Simulation summary

## TbRhSn (P6̄2m, #189)
r²SCAN results
V/N: 21.0 Å3/atom

## Ag₃Zn₂Al (Cmmm, #65)
r²SCAN results
V/N: 15.7 Å3/atom

## BaPd2As2 (P4/nmm)
r²SCAN results
V/N: 21.1 Å3/atom

## TbNi₂Ge₂ (I4/mmm, #139)
r²SCAN results
V/N: 15.9 Å3/atom

## BaAg4Zn2 (I4/mmm)
r²SCAN results
V/N: 20.3 Å3/atom

## RuAsO₄ (I4₁md, #109)
r²SCAN results
V/N: 10.1 Å3/atom

## BaAgTeBr (P4/nmm, #129)
r2SCAN+rVV10 results
V/N: 30.2 Å3/atom

## Sr3Pt2Sn4 (C2/m)
r²SCAN results
V/N: 27.0 Å3/atom

## Pd₄Cu₂Ga (P1, #1)
r²SCAN results
V/N: 13.9 Å3/atom

## Tl₆SnBr₈ (R3̄, #148)
r2SCAN+rVV10 results
V/N: 34.8 Å3/atom

## MgFePd6 (P4/mmm)
r²SCAN results
V/N: 14.8 Å3/atom

## TlRhNpS₃ (P2₁/m, #11)
r2SCAN+rVV10 results
V/N: 24.8 Å3/atom

## La4Rh2Pd (I-42d)
r²SCAN results
V/N: 26.6 Å3/atom

## Ra₂CrNbO₆ (Fm3̄m, #225)
r2SCAN+U results
V/N: 13.6 Å3/atom

## LaYPdSe₃ (P2₁/m, #11)
r²SCAN results
V/N: 24.6 Å3/atom

## NiRh₃Ga₂ (P3̄m1, #164)
r²SCAN results
V/N: 13.2 Å3/atom

## Zr₄IrBi₂ (I4/mcm, #140)
r²SCAN results
V/N: 24.1 Å3/atom

## CaCu3Ga2 (Cmcm)
r²SCAN results
V/N: 16.6 Å3/atom

## CsH₃PO₃F (P2₁/c, #14)
r2SCAN+rVV10 results
V/N: 13.3 Å3/atom
experimental value: volume = 13.86 Å³/atom (diffraction)

## KBaEuWO₆ (F4̄3m, #216)
r²SCAN results
V/N: 14.9 Å3/atom

## KY₂OsO₆ (P2₁/c, #14)
r²SCAN results
V/N: 13.9 Å3/atom

## LiTlPbF₆ (P312, #149)
r²SCAN results
V/N: 15.3 Å3/atom

## K₂ReBr₄Cl₂ (C2/m, #12)
r2SCAN+rVV10 results
V/N: 28.7 Å3/atom

## Rb₃SbH₂ (P1̄, #2)
r2SCAN+rVV10 results
V/N: 32.0 Å3/atom